DFT results

Task: estimate the derived from a Pourbaix diagram (r2SCAN+rVV10, with tabulated energies of ions and oxides) result for ilmenite-type NiMnO3 [R-3].
Answer: largest driving force per Mn atom to decompose in water at pH 14 from 0.6 to 1.5 V 0.75 eV

Task: estimate the derived from a Pourbaix diagram (r2SCAN, with tabulated energies of ions and oxides) result for quadruple perovskite CaCu3Mn4O12 [Im-3].
Answer: largest driving force per Mn atom to decompose in water at pH 14 from 0.6 to 1.5 V 0.59 eV

Task: estimate the derived from a Pourbaix diagram (r2SCAN, with tabulated energies of ions and oxides) result for quadruple perovskite YCu3Mn4O12.
Answer: largest driving force per Mn atom to decompose in water at pH 14 from 0.6 to 1.5 V 0.67 eV

Q: What does derived from a Pourbaix diagram (r2SCAN+U, with tabulated energies of ions and oxides) give for monoclinic Ca2Mn3O8 [C2/m]?
A: The largest driving force per Mn atom to decompose in water at pH 14 from 0.6 to 1.5 V is 0.44 eV.